Calculated properties

- NaLi2AlH6 (P-3): DFT-PBEsol E_form -0.26 eV/atom
- Zn4TlAs3 (Amm2): DFT-HSE06 calculated minimum direct band gap 0.61 eV
- Zr4I5Br3 (Pm): HSEsol calculated minimum direct band gap 0.92 eV, theoretical density 5.70 g/cm³, energy relative to competing phases 18 meV atom⁻¹
- Co3TeCl4 (I212121): r2SCAN+U net magnetic moment μ 0.00 Bohr magnetons per atom
- Lu2Bi2Hf3S12 (C2/m): r2SCAN+rVV10 calculated bandgap energy 1.50 eV
- β-LiSn (I41/amd): DFT-r2SCAN net magnetic moment μ 0.00 Bohr magnetons per atom
- KBiF4 (P4/mmm): DFT-r2SCAN E_form -2.77 eV/atom
- BaIn2SiS6 (P1): r2SCAN+rVV10 Debye sound velocity 2.17 km/s, maximum sound velocity over all directions 4.47 km/s, minimum sound velocity over all directions 1.13 km/s, longitudinal acoustic impedance of the polycrystalline aggregate 14.9 MRayl, κ_min (Cahill, 300 K) 0.48 W/m-K
- LuVB4 (Cmmm): DFT-r2SCAN G-modulus 210.1 GPa, Young modulus 479 GPa
- KMnO2 (Pmmn): r2SCAN+U+rVV10 theoretical density 4.04 g/cm³, energy relative to competing phases 5 meV atom⁻¹
- RbCaC4F3 (P1): a learned potential, on a structure that the potential relaxed and DFT didn't mean atomic volume of the structure optimised with a machine-learned potential and not with DFT 14.28 Å³ per atom, ΔEf with both energy and relaxation from an ML potential instead of DFT -2.013 eV/atom, ML-potential decomposition energy (negative if stable, structure relaxed by the potential and not by DFT) 61 meV atom⁻¹
- Ba2TiOF6 (Cc): a learned potential, at 300 K with vibrations, on a structure that the potential relaxed and DFT didn't volume at room temperature from a machine-learned potential including vibrational effects 15.40 Å³ per atom; vs experiment: volume = 15.49 Å³/atom (diffraction)
- TlSe-type TlInS2: r2SCANh calculated bandgap energy 1.69 eV; vs experiment: TlInS2 (monoclinic layered, C2/c): band gap = 2.23 eV (300 K, optical measurements)
- HgCoF8 (C2/m): r2SCAN+U theoretical density 4.98 g/cm³, density of states at the Fermi energy 0.13 per eV per atom
- CuBeSb (F-43m): DFT-r2SCAN theoretical density 6.74 g/cm³, energy relative to competing phases 230 meV atom⁻¹, cohesive energy (E_coh) 3.26 eV/atom, density of states at the Fermi energy 0.32 per eV per atom
- PbMg(CO3)2 (R-3c): DFT-r2SCAN theoretical density 5.01 g/cm³, cohesive energy (E_coh) 5.53 eV/atom
- Co4Cr16O39 (Pmm2): r2SCAN+U G-modulus 111 GPa
- NaBeCl3 (P-1): r2SCAN0 calculated minimum direct band gap 8.19 eV, theoretical density 1.92 g/cm³, energy relative to competing phases 22 meV atom⁻¹
- SrHgO2 (R-3m): DFT-HSE06 E_form -1.72 eV/atom
- IrSe2Br (P21/c): DFT-HSE06 calculated bandgap energy 1.87 eV
- LaYMg4Si4 (P4/mmm), spin-unpolarized: DFT-r2SCAN theoretical density 3.47 g/cm³, cohesive energy (E_coh) 3.83 eV/atom, density of states at the Fermi energy 0.31 per eV per atom
- Ta7W9Mo2 (P-3m1): DFT-r2SCAN bulk modulus K 267 GPa
- AgNiBr3 (R-3): r2SCAN+rVV10 net magnetic moment μ 0.00 Bohr magnetons per atom
- PdSnF8 (Imm2): r2SCAN+rVV10 F2 release energy 1.87 eV per molecule, relative mass loss Δm/m0 for the first F2 release step 5.0 %